DFT results

Co1 Mn1 P1 [Pnma, orthorhombic] (-2.25% isotropic strain within the (001) plane) was studied in MACE-MPA-0 (machine-learned potential), where its cell volume per atom equals 11 Å^3/atom. As measured, unstrained Co1 Mn1 P1 (Pnma) has a volume of 11.68 Å³/atom (diffraction).
Within LDA, BaMnCoAs2 [I-4m2] (remark: doubtful) is found to have a cell volume per atom of 19 Å^3/atom.
Within PBE, β-FeB (+2% biaxial strain in (001), no Poisson relaxation) is found to have a density of states N(E) averaged over approximately E$_{F}$ ± 0.2 eV of 0.830 states/eV per atom, a spin polarization around the Fermi energy of -66.00 %, a largest single-site spin moment (m$_{max}$) of 1.291 μ_B and an average in-plane normal stress (+ tensile, − compressive) of 11.93 GPa. Experimentally, unstrained FeB (Pnma) has an ordered moment of 1.1 μB (for Fe, 4 K, magnetisation).
Within GLLB-SC, Ag2 Na1 P1 S4 [I$\bar{4}$2m, tetragonal] is found to have a theoretical band gap of 3.3 eV.
Within PBE, C1 Ge2 Pb3 [I$\bar{4}$m2, tetragonal] is found to have a density of states N(E) averaged over approximately E$_{F}$ ± 0.2 eV of 0.332 states/eV per atom.
Within PET-OMat-S (machine-learned potential), Ge2 Hg3 Mg1 Se8 [C2, monoclinic] (-0.8% isotropic strain within the (001) plane) is found to have a cell volume per atom of 28 Å^3/atom.
Within mBJ, K1 La1 O6 Ti2 [Fm$\bar{3}$m, cubic] (remark: doubtful) is found to have an electron effective mass m* of 1.05 m₀.
Li3 Ni3 O8 V1 [R$\bar{3}$m, rhombohedral] was studied in PBE+U, where its theoretical E$_{g}$ sampled on the k-grid (possibly larger than the full-zone gap, set to 0 when less than 0.1 eV) equals 0.00 eV.
Hf1 O4 Si1 [P2, monoclinic] (under uniaxial strain of -2.25% in the [010] direction, other dimensions fixed) was studied in r2SCAN (remark: doubtful), where its direction-averaged hole mass m$_{h}$ (harmonic mean) equals 2.601 m₀ and its total energy per atom referenced to zero strain equals 4.209 meV per atom.
Within PET-OMAD-S (machine-learned potential), Ba1 Bi2 La1 Sb2 [Cm, monoclinic] is found to have a formation energy from the elements of -0.6 eV atom⁻¹.
Within PBE+U, Gd4 Pd1 Pt15 [P4/mmm, tetragonal] is found to have a cell volume per atom of 17 Å^3/atom.
Within LDA, B1 PbSe (remark: doubtful: the gap is so narrow that the bands may be crossed or inverted) is found to have a theoretical smallest direct gap of 0.059 eV. In experiments on it, the smallest direct gap is 0.29 eV (rocksalt, 300 K).
Ge1 Ni1 Pt1 Si1 [Pmn2$_{1}$, orthorhombic] (under uniaxial strain of +3% in the [010] direction, other dimensions fixed) was studied in PBE, where its density of states N(E) averaged over approximately E$_{F}$ ± 0.2 eV equals 0.318 states/eV per atom, its total energy per atom referenced to zero strain equals 7.832 meV per atom and its applied uniaxial stress (σ > 0 for tension) equals 5.791 GPa.
In2Al4N5As [P3m1] was studied in rev-vdW-DF2, where its formation energy from the elements equals -0.9 eV atom⁻¹.
Within PBE+U, Bi2 Mn1 O4 [P4/ncc, tetragonal] is found to have a cell parameter a of 8.873 Å and a length of lattice vector c of 5.975 Å.
Within PBEsol, alpha-LiFeO2-type LiInO$_{2}$ is found to have a lowest zone-center optical phonon frequency (negative if imaginary) of 127.5 cm-1.
Within r2SCAN, Al3 As1 P2 [I$\bar{4}$m2, tetragonal] is found to have a cell volume per atom of 21 Å^3/atom.
HfMoZr2S8 [C2/m] was studied in PBE, where its density of states N(E) averaged over approximately E$_{F}$ ± 0.4 eV equals 0.355 states/eV per atom, its spin polarization around the Fermi energy equals 36.31 % and its largest single-site spin moment (m$_{max}$) equals 1.084 μ_B.
SrIr2 [Fd-3m] (-1.2% uniaxial strain along [111]) was studied in optB88-vdW (remark: doubtful: the average over energy may be far from the value at the Fermi level itself, and can even change the other way), where its density of states N(E) averaged over approximately E$_{F}$ ± 0.2 eV equals 1.032 states/eV per atom.
Within PBEsol, FeAsS [P21/c] (+2% biaxial strain in the (100) plane) is found to have a cell volume per atom of 14 Å^3/atom. In the lab, unstrained FeAsS (P21/c) shows a volume of 14.62 Å³/atom (diffraction).
Within r2SCAN+rVV10, Mo1 S2 Te2 W1 [P$\bar{6}$m2, hexagonal] is found to have a formation energy from the elements of -0.6 eV atom⁻¹.
Within PBE, Hf2 K1 La1 O6 [P4/mmm, tetragonal] (remark: doubtful) is found to have an electron effective mass m* of 1.25 m₀.
Cl2 La1 Lu1 S2 [R3m, rhombohedral] (at p = 6 GPa) was studied in PBE, where its cell parameter a equals 4.618 Å, its length of lattice vector c equals 22.33 Å, its mass density equals 5.422 g/cm3, its mean NN distance equals 2.722 Å and its average distance from the Lu site to its 8 nearest neighbors equals 2.773 Å.
O3 Os1 [Pm$\bar{3}$m, cubic] was studied in PET-OMAD-S (machine-learned potential), where its speed of sound (longitudinal, polycrystalline) equals 7.265 km s⁻¹, its transverse elastic wave velocity in the polycrystal equals 4.140 km s⁻¹ and its Debye temperature from elastic wave velocities equals 583.4 K.